First-principles data

Measurements on bulk TeO3 (VF3-type rhombohedral (phase I, beta-TeO3), R-3c) find a band gap of 3.25 eV (powder). Calculations on a sheet of TeO3 (space group C2/m) (2 layers) with HSE06+D3 yield a calculated E_g of 4.37 eV.